Computed values

According to PBE+D3, an ultrathin sheet of InBiPBr (2L, θ = 180°, Bi atop P) (remark: doubtful) has an E_vac − E_F of 5.01 eV.

At the r2SCAN meta-GGA level, cesium hexabromotungstate(IV) in Fm-3m shows a cell volume per atom of 34.7 Å3/atom. Experimentally, it has a volume of 34.34 Å³/atom (diffraction).

According to DFT-LDA, YBiSc2O6 in P-3m1 (SL with (m, n) = (1, 1)) has a theoretical E_g of 1.36 eV.

According to HSE06@PBE, hexagonal yttria in P-3m1 has a theoretical E_g of 5.90 eV. As measured, Y2O3 (Ia-3) has a band gap of 5.5 eV.